When ordered PbS0.25Te0.75 in C2/m is calculated with GGA-PBEsol, the heat of formation is -0.40 eV per atom. We ran rSCAN on TiPtO4 in I41md (remark: doubtful: it includes the strain energy of another functional's geometry) and found that its heat of formation is -1.99 eV per atom. We ran r²SCAN on Sn2GeSi in P3m1 and found that its heat of formation is 0.14 eV per atom. When SrCa2LiN in P4/mmm is calculated with GGA-PBEsol, the heat of formation is -0.40 eV per atom. When Al5N3P2 in R3m is calculated with TM (remark: doubtful: it includes the strain energy of another functional's geometry), the heat of formation is -0.75 eV per atom. We ran vdW-DF3-opt1 on Cu2In2SeSTe2 in C2 and found that its heat of formation is -0.32 eV per atom. We ran HSE on Ti3IrGa5 in P-62m and found that its heat of formation is -0.55 eV per atom. When W2MoCr in Fm-3m is calculated with HSE (remark: doubtful: it includes the strain energy of another functional's geometry), the heat of formation is 0.30 eV per atom. When CaAl2S4 in I422 is calculated with revTPSS, the heat of formation is -1.45 eV per atom. When FePt in Pmma is calculated with r2SCAN+rVV10, the heat of formation is -0.28 eV per atom. Experiment gives FePt (P4/mmm) a formation enthalpy of -46 kJ/mol (high-temperature direct synthesis calorimetry). We ran rVV10 on YSbOS2 in P4/nmm and found that its heat of formation is -1.87 eV per atom. We ran HSE on V3WGa2C2 in P3m1 (remark: doubtful: it includes the strain energy of another functional's geometry) and found that its heat of formation is -0.48 eV per atom.